{"compound": "orthorhombic V₂Mn₃O₈", "space_group": "Cmce, orthorhombic", "method": "r²SCAN+U", "shear modulus [GPa]": 50.4, "Young's modulus [GPa]": 132, "Poisson ratio": 0.31, "density [g/cm³]": 4.24, "hydrostatic bulk modulus [GPa]": 112, "universal anisotropy index": 0.05, "measured": "bulk modulus = 106 GPa (high-pressure X-ray diffraction to 12 GPa)"}
{"compound": "monoclinic SnCdSbP", "space_group": "Cc, monoclinic", "method": "r²SCAN+rVV10", "electron mass (at 13° from c) [m_e]": 0.033, "electron mass (along b) [m_e]": 0.050, "electron mass (at 13° from the normal to the bc plane) [m_e]": 0.052}
{"compound": "tetragonal Ru₂WV₅", "space_group": "I4/mmm, tetragonal", "method": "r2SCAN", "wavelength (dip in reflectance) [nm]": 650, "reflectance (dip in reflectance) [%]": 56}
{"compound": "cubic InAgZrSc", "space_group": "F4̄3m, cubic", "method": "r2SCAN", "states at the Fermi level [per eV per atom]": 0.44}
{"compound": "MgAgGa2", "space_group": "C2/c", "method": "r2SCAN", "electrons per atom (filled shells, Ag 4d)": 9.8, "band centre from the Fermi level (filled shells, Ag 4d) [eV]": -5.77, "electrons per atom (filled shells, Ga 4s)": 1.3, "band centre from the Fermi level (filled shells, Ga 4s) [eV]": -6.19, "electrons per atom (filled shells, Ga 4p)": 2.4, "band centre from the Fermi level (filled shells, Ga 4p) [eV]": -3.59}
{"compound": "orthorhombic Ga₄PtBa", "space_group": "Cmcm, orthorhombic", "method": "r2SCAN", "electrons per atom (filled shells, Ga 4p)": 2.1, "band centre from the Fermi level (filled shells, Ga 4p) [eV]": -2.99}
{"compound": "monoclinic LuAsP₄", "space_group": "P2₁/m, monoclinic", "method": "r²SCAN + SOC", "valence spin splitting [meV]": 0.00, "valence spin splitting coefficient α [eV Å]": 0.00, "conduction spin splitting [meV]": 0.00, "conduction spin splitting coefficient α [eV Å]": 0.00}
{"compound": "orthorhombic LiK₂CsBr₄", "space_group": "Cmcm, orthorhombic", "method": "r²SCAN+rVV10", "mean Bader charge (Cs) [e]": 0.85, "mean Bader charge (K) [e]": 0.83, "mean Bader charge (Li) [e]": 0.90, "mean Bader charge (Br) [e]": -0.85}
{"compound": "hexagonal BaCuCO₃F₂", "space_group": "P6₃/m, hexagonal", "method": "r²SCAN shifted to the HSE06 gap", "refractive index at 589 nm (across c)": 1.73, "refractive index at 589 nm (along c)": 1.61}
{"compound": "RbK2BiI6", "space_group": "R3", "method": "r²SCAN+rVV10", "calculated least direct gap [eV]": 3.43, "calculated band gap with spin-orbit coupling [eV]": 2.25}
{"compound": "trigonal NpCuNaBr₆", "space_group": "P3̄1c, trigonal", "system": "237Np Mössbauer spectrum", "method": "r²SCAN+rVV10", "isomer shift against NpAl2 (Np) [mm/s]": 0.00}
{"compound": "CuAl2-type NiTa₂", "space_group": "I4/mcm, tetragonal", "method": "r2SCAN", "reflectance (450 nm) [%]": 51, "reflectance (550 nm) [%]": 58, "reflectance (633 nm) [%]": 59, "reflectance (650 nm) [%]": 59}
{"compound": "rhombohedral CuGdO₂", "space_group": "R3̄m, rhombohedral", "method": "r2SCAN", "quadrupole coupling size (Cu) [MHz]": 48.3, "highest NQR line (Cu) [MHz]": 24.1, "field gradient Vzz (O) [×10²¹ V/m²]": 4.65, "field gradient's asymmetry (O)": 0.00, "quadrupole coupling size (O) [MHz]": 2.88, "highest NQR line (O) [MHz]": 0.863}
{"compound": "monoclinic PdAgNa₂O₄", "space_group": "P2/m, monoclinic", "method": "r2SCAN", "energy above hull [meV/atom]": 40, "cohesive energy [eV/atom]": 3.50, "density [g/cm³]": 5.60}
{"compound": "orthorhombic BiGa", "space_group": "Fmmm, orthorhombic", "method": "r²SCAN+rVV10", "interband ε2 (0.5 eV)": 86, "interband ε2 (0.75 eV)": 65, "interband ε2 (1 eV)": 69, "interband ε2 (1.25 eV)": 46, "interband ε2 (1.5 eV)": 40, "interband ε2 (2 eV)": 29}
{"compound": "monoclinic PuAgKBr₅", "space_group": "C2/c, monoclinic", "method": "r²SCAN+rVV10", "distance to the next valence band of its spin [eV]": 0.00, "distance to the valence top of the other spin [eV]": 1.09}